[PBE] orthorhombic tridymite (SiO₂) [C222₁, #20], (110) surface, 4.4-Å-thick slab: ionisation energy = 8.32 eV [expt.: SiO2 (amorphous): ionisation energy 9.4 eV]
[PBE] Al₄PBi₂Sb(112̄0) [P3m1, #156], 4.3-Å-thick slab: ionisation energy = 5.14 eV
[PBEsol] SnHfO₄(100) [Cmmm, #65], 13.5-Å-thick slab: ionisation energy = 7.52 eV
[PBEsol] GeSiO4 [Cmmm], (100) surface, 12.1 Å film: ionisation energy = 8.06 eV
[LDA] wurtzite BeO(101̄0), 7.0-Å-thick slab: ionisation energy = 7.13 eV
[LDA] Ge₄Si(100) [C2/m, #12], H-terminated 11.5 Å slab: ionisation energy = 4.42 eV
[PW91] CuPt-ordered InGaP₂(112̄0) [R3m, #160], 4.1-Å-thick slab: ionisation energy = 5.42 eV
[WC] α-cristobalite-like CO2 [P41212], (001) surface, 9.9 Å film: ionisation energy = 8.83 eV
[PBE+D3(BJ)] BiSbGa2Te6 [Pm], sheet, 1 layer (remark: doubtful): ionisation energy = 4.79 eV
[LDA] Al₂SeS, two-dimensional crystal: ionisation energy = 5.96 eV
[r2SCAN+D3(BJ)] portlandite (CaH₂O₂), two-dimensional crystal, 1L: ionisation energy = 5.21 eV
[HSE06@PBE] chalcopyrite AgGaS2 [I-42d], (110) surface, 6.0 Å film: ionisation energy = 6.79 eV
[PBEsol] Pb2SeTe [Pmc21], (110) surface, 12.7 Å film: ionisation energy = 4.54 eV
[PBE] Sn₄TeSSe₂, two-dimensional crystal: ionisation energy = 3.84 eV
[LDA] 1T-SnSSe, two-dimensional crystal, 5 ML (remark: doubtful): ionisation energy = 5.64 eV
[r²SCAN] NiGa2S4 [P-3m1], sheet, 1 layer (remark: not the ground state): ionisation energy = 4.84 eV
[PBEsol] cubic CdS(110) [F4̄3m, #216], 14.4-Å-thick slab: ionisation energy = 5.97 eV [expt.: CdS (phase not stated): ionisation energy 6.7 eV (single crystal, (110) face, 1x1 surface)]
[r2SCAN+D3(BJ)] BiTeCl [P6₃mc, #186], two-dimensional crystal, 1L (remark: doubtful): ionisation energy = 7.11 eV
[HSE06@PBE] GaAlN₂(112̄0) [P3m1, #156], 7.9-Å-thick slab: ionisation energy = 6.56 eV
[LDA] wurtzite MgTe(112̄0), 11.4-Å-thick slab: ionisation energy = 6.12 eV
[r2SCAN+rVV10] beta-ThCl₄(110), 14.9-Å-thick slab: ionisation energy = 8.53 eV
[PBEsol] baddeleyite-type NbNO(001), 10.2-Å-thick slab: ionisation energy = 6.90 eV
[LDA] hexagonal Na₃Sb(0001), 9.5-Å-thick slab: ionisation energy = 3.03 eV [expt.: Na3Sb (P63/mmc): ionisation energy 3.1 eV (film, effective photoemission threshold of photocathode)]
[rSCAN] Al₂NP(112̄0) [R3m, #160], 8.6-Å-thick slab: ionisation energy = 5.22 eV
[LDA] TiO₂, (001)-oriented slab, thickness: approx. 9 Å: ionisation energy = 6.66 eV
[r²SCAN] PbSnTe2 [P4/mmm], (110) surface, 6.4 Å film: ionisation energy = 4.30 eV
[PBEsol] AgLiCl₂(101̄0) [R3̄m, #166], 7.5-Å-thick slab: ionisation energy = 6.38 eV
[LDA+U] ZnTe(110), 6.4-Å-thick slab: ionisation energy = 5.54 eV [expt.: ionisation energy 5.76 eV ((110) face)]
[LDA] Pb2SSe [Pmn21], (100) surface, 6.4 Å film: ionisation energy = 4.73 eV
[PBEsol] Ca₄CTeI₂(010) [C2/m, #12], 10.4-Å-thick slab: ionisation energy = 2.47 eV
[BLYP] ZnSnAsSb(112̄0) [R3m, #160], 10.6-Å-thick slab: ionisation energy = 4.57 eV
[r2SCAN+rVV10] PbSiCTe [R3m, #160], two-dimensional crystal, 2 ML (remark: doubtful): ionisation energy = 3.96 eV